RuRhInSn (F-43m) by hybrid DFT (HSE06) => ΔH$_f$ -0.4 eV atom⁻¹
InNbO4 (Pnc2), +2.4% biaxial strain in the (001) plane by rMS-RPBEl => atomic volume 13 Å³ per atom [measured: unstrained InNbO4 (P2/c): volume = 11.96 Å³/atom (diffraction)]
Ag$_2$CdSeSnTe$_3$ (Cm, #8) by DFT-PBEsol => ΔH$_f$ -0.2 eV atom⁻¹
Sc3Bi2 (R-3m) by OFR2 => electronic density of states near the Fermi level (within about 0.2 eV) 1.058 states/eV per atom
CdCsLiS$_2$ (I-4m2, #119) by hybrid DFT (HSE06) => atomic volume 26 Å³ per atom
CaSeS (Cmcm) by DFT (LDA) => calculated energy gap 0.0 eV
NbW (Fd-3m, #227), -3% [001] uniaxial strain by WC => calculated energy gap 0.0 eV
LaCoO3 (R-3c) by DFT (r2SCAN) => ΔH$_f$ -2.6 eV atom⁻¹ [measured: formation enthalpy = -1232 kJ/mol (powder, 298.15 K, acid solution calorimetry)]
Ag$_2$NaSe$_2$Tl (P-3m1, #164) by TPSSh => calculated energy gap 0.5 eV
B2 AgY by PET-OMAD-S (machine-learned potential) => bulk modulus 68 GPa [measured: bulk modulus = 70.1 GPa (single crystal, from measured single-crystal elastic constants)]
GaLa$_2$Te (Cmcm, #63) by PET-MAD-S 1.6 (machine-learned potential) => Hill shear modulus 21.57 GPa, aggregate Young's modulus Y (VRH) 56.57 GPa, Poisson's ratio ν$_H$ in the Hill approximation 0.312, polycrystalline P-wave velocity 3.536 km/s, transverse elastic wave velocity in the polycrystal 1.850 km/s, elastic Debye temperature θ$_D$ 195.5 K
Au$_2$K$_3$P$_2$Rb (Pm, #6) by DFT (r2SCAN) => atomic volume 29 Å³ per atom
Cs$_3$Cu$_2$P$_2$Rb (Pm, #6), -3.6% isotropic strain within the (100) plane by DFT-PBEsol => atomic volume 30 Å³ per atom
InN$_4$Sc$_2$Y (Cmmm, #65), +0.5% isotropic strain within the (001) plane by hybrid DFT (HSE06) => atomic volume 13 Å³ per atom
AuCu$_3$O$_2$ (P2, #3) by MACE-MPA-0 (machine-learned potential) => atomic volume 14 Å³ per atom
WC-type HfS by MACE-MPA-0 (machine-learned potential) => ΔH$_f$ -1.4 eV atom⁻¹